Computed values

BaFe2GeSe6 [No. 127] was studied in r2SCAN meta-GGA, where its V/N equals 30.0 Å^3/atom. Within r²SCAN+rVV10, NbSn3Te5 [No. 149] is found to have a V/N of 32.0 Å^3/atom. CaRuInGe2 [C2/m] was studied in r2SCAN meta-GGA, where its V/N equals 20.9 Å^3/atom. P2PtTi3 [No. 26] was studied in r²SCAN+rVV10, where its V/N equals 14.5 Å^3/atom. Within r²SCAN+U, BaFe2O6Ti [No. 12] is found to have a V/N of 13.1 Å^3/atom. La2MnNiO6 [No. 2] was studied in PBE0, where its V/N equals 12.2 Å^3/atom. BiCdGaSe [No. 186] was studied in r²SCAN+D4, where its V/N equals 30.0 Å^3/atom. AsInMnO5 [No. 2] was studied in r²SCAN+U+rVV10, where its V/N equals 12.6 Å^3/atom. Fe6GaGe3Ir2 [No. 187] was studied in r2SCAN meta-GGA, where its V/N equals 13.3 Å^3/atom. Ag4Se [No. 31] was studied in r²SCAN+rVV10, where its V/N equals 18.3 Å^3/atom. Ag2Ge2RuS5 [No. 1] was studied in r²SCAN+rVV10, where its V/N equals 19.9 Å^3/atom. Within r2SCAN meta-GGA, GePt4 [No. 65] is found to have a V/N of 16.1 Å^3/atom. Within r2SCAN meta-GGA, FeSb3Ti5 [No. 193] is found to have a V/N of 17.6 Å^3/atom. BiVO4 [Ama2] was studied in r²SCANh, where its V/N equals 17.8 Å^3/atom. As measured, BiVO4 (Pbcn) has a volume of 13.51 Å³/atom (diffraction). B4MgN4 [No. 164] was studied in r2SCAN meta-GGA, where its V/N equals 6.6 Å^3/atom. InLi4O2 [No. 166] was studied in r²SCAN+rVV10, where its V/N equals 11.4 Å^3/atom. Within r2SCAN meta-GGA, NiSi2V [No. 71] is found to have a V/N of 12.1 Å^3/atom. CaF2 [Pn-3m] was studied in r2SCAN meta-GGA, where its V/N equals 20.2 Å^3/atom. Experiment gives CaF2 (Fm-3m) a volume of 13.59 Å³/atom (298 K, diffraction). TlRuO3 [R-3] was studied in r2SCAN meta-GGA, where its V/N equals 16.8 Å^3/atom. Within r2SCAN meta-GGA, Ga6B [P-1] is found to have a V/N of 17.5 Å^3/atom. Within r²SCAN+U, In3WO6 [R-3] is found to have a V/N of 12.7 Å^3/atom. Within r2SCAN meta-GGA, Mo7Si3 [No. 69] is found to have a V/N of 14.7 Å^3/atom. Within r2SCAN meta-GGA, Nb2CrZnB4 [Pmmm] is found to have a V/N of 10.4 Å^3/atom. Within r²SCAN+rVV10, Pt3P4 [P21/c] is found to have a V/N of 15.8 Å^3/atom. B2Fe2Ir [No. 127] was studied in r2SCAN meta-GGA, where its V/N equals 9.8 Å^3/atom. Within r2SCAN meta-GGA, CrGe3 [Pmma] is found to have a V/N of 20.0 Å^3/atom. Within r²SCAN+rVV10, Bi2Sn3Te3 [Pm-3m] is found to have a V/N of 31.8 Å^3/atom. Within r2SCAN meta-GGA, B2Fe2Mn [No. 65] is found to have a V/N of 9.2 Å^3/atom. Within r2SCAN meta-GGA, BaCrMoTe4 [No. 1] is found to have a V/N of 32.4 Å^3/atom. Within r²SCAN+rVV10, YMoSbO7 [P21/c] is found to have a V/N of 12.5 Å^3/atom. Zn5Al6SiO16 [P2/m] was studied in HSE06 hybrid DFT, where its V/N equals 9.5 Å^3/atom. Within r2SCAN meta-GGA, GeNb2O5 [No. 47] is found to have a V/N of 12.5 Å^3/atom.